Simulation summary

SrNb3O6 (R3m, no. 160) | DFT (PBE) | cell volume per atom: 12 A^3/atom
LuFe2B2C (I4/mmm, no. 139) | DFT (PBEsol) | cell volume per atom: 10 A^3/atom
CrAsO4 (Cmcm, no. 63) | DFT (PBEsol) (remark: not the ground state) | cell volume per atom: 11 A^3/atom
CuO (P42/mmc, no. 131) | DFT (PBE) | cell volume per atom: 11 A^3/atom; vs experimental value: CuO (C2/c): volume = 10.11 Å³/atom (diffraction)
magnesite (MgCO3) (R-3c, no. 167), +3.6% uniaxial deformation along [11-20] | DFT (PBE) | cell volume per atom: 10 A^3/atom; vs experimental value: unstrained MgCO3 (R-3c): volume = 9.31 Å³/atom (diffraction)
YAg4In (F-43m) | PET-OMat-S (machine-learned potential) | cell volume per atom: 21 A^3/atom
L12 Ni3Fe, under biaxial strain of +3% in the (001) plane | SevenNet-l3i5 (machine-learned potential) | cell volume per atom: 11 A^3/atom; vs experimental value: unstrained Ni3Fe (Pm-3m): volume = 11.14 Å³/atom (diffraction)
LuAgSe2 (P212121, no. 19), +1.2% uniaxial deformation along [100] | PET-OMat-S (machine-learned potential) | cell volume per atom: 24 A^3/atom
InScO3 (R-3c, no. 167) | DFT (PBEsol) | cell volume per atom: 12 A^3/atom
CoPdPt2Ge2Si2 (I4mm, no. 107), under biaxial strain of +1.5% in the (001) plane | DFT (PBEsol) | cell volume per atom: 14 A^3/atom
ordered Hf0.5Zr0.25Ti0.25O2 (Cm, no. 8), at p = 4 GPa | PET-OMat-S (machine-learned potential) | cell volume per atom: 13 A^3/atom
Co4InBi (P-6m2, no. 187), at p = 3 GPa | DFT (PBEsol) | cell volume per atom: 14 A^3/atom
ZnGa2 (I4/mcm, no. 140) | DFT (PBE) | cell volume per atom: 18 A^3/atom
CuBiSCl2 (Cmcm, no. 63), -1% uniaxial deformation along [100] | PET-OMat-S+D3(BJ) (machine-learned potential) | cell volume per atom: 21 A^3/atom; vs experimental value: unstrained CuBiSCl2 (Cmcm): volume = 21.81 Å³/atom (diffraction)
Ca2H3PO6 (P-62m) | DFT-LDA | cell volume per atom: 10 A^3/atom
BaSrCoNiO5 (Pmmm, no. 47) | SevenNet-l3i5 (machine-learned potential) | cell volume per atom: 13 A^3/atom
La2RuAlO6 (I4/m, no. 87), under biaxial strain of +0.75% in the (001) plane | DFT (PBEsol) | cell volume per atom: 12 A^3/atom
Ti3SiO8 (C2/m, no. 12) | PET-OMat-S (machine-learned potential) | cell volume per atom: 10 A^3/atom
Mo9PtNiCu (P4mm, no. 99) | MACE-MPA-0 (machine-learned potential) | cell volume per atom: 15 A^3/atom
BeGeS3 (R3m), -1.6% biaxial strain in the (0001) plane | DFT-LDA | cell volume per atom: 17 A^3/atom
InAl2P3 (I-4m2, no. 119) | GFN1-xTB (tight binding) | cell volume per atom: 23 A^3/atom
Ga (I-43d), -0.8% uniaxial strain along [111] | PET-OMat-S (machine-learned potential) | cell volume per atom: 19 A^3/atom; vs experimental value: unstrained Ga (Cmcm): volume = 18.63 Å³/atom (220 K, diffraction)
TaVSe5 (I4mm, no. 107), at p = 1.5 GPa | CHGNet 0.3.0 (machine-learned potential) | cell volume per atom: 37 A^3/atom
Sr2SnPbO6 (Fm-3m) | LAK | cell volume per atom: 15 A^3/atom
MnTe (R-3m, no. 166) | DFT (PBE) | cell volume per atom: 24 A^3/atom; vs experimental value: MnTe (P63/mmc): volume = 25.25 Å³/atom (diffraction)
ordered Zr0.5Hf0.5O2 (P-4m2, no. 115), under biaxial strain of -1% in the (001) plane | DFT (PBEsol) | cell volume per atom: 11 A^3/atom
ordered ZnS0.1Se0.8Te0.1 (Cm, no. 8) | Stillinger-Weber (force field) | cell volume per atom: 23 A^3/atom
TaW5Mo2 (Pm, no. 6) | MACE-MPA-0 (machine-learned potential) | cell volume per atom: 16 A^3/atom
HfNbO4 (R-3m, no. 166) | DFT (PBE) | cell volume per atom: 11 A^3/atom
CdTe | Stillinger-Weber (force field) | cell volume per atom: 34 A^3/atom; vs experimental value: volume = 34.01 Å³/atom (diffraction)
Ta2O5 (Cmmm, no. 65), under biaxial strain of +0.8% in the (001) plane | MACE-MPA-0+D3(BJ) (machine-learned potential) | cell volume per atom: 14 A^3/atom; vs experimental value: unstrained Ta2O5 (Pmmm): volume = 12.73 Å³/atom (diffraction)
Si4GeC3 (P-43m, no. 215), -2% uniaxial deformation along [111] | r2SCAN meta-GGA | cell volume per atom: 13 A^3/atom